Simulation summary

crystal  space group  method  average volume per atom [A^3/atom]  observed
monoclinic Tl3PmAc2S6  C2/m  r2SCAN+rVV10  29.6  -
tetragonal Zr5AuZn4  P4/mmm  r2SCAN  18.6  -
trigonal Ba6Pd2Ag  P-31m  r2SCAN  47.1  -
triclinic Ca3Y3N5  P-1  r2SCAN  16.9  -
SrRh2GaSn  P4/nmm  r2SCAN  20.6  -
tetragonal YNi10Si2  P4/nmm  r2SCAN  11.7  -
MgZrIn6  P4/mmm  r2SCAN  23.0  -
bobjonesite (VO(SO4)·3H2O)  -  r2SCAN+U+rVV10  9.4  volume = 9.90 Å³/atom (diffraction)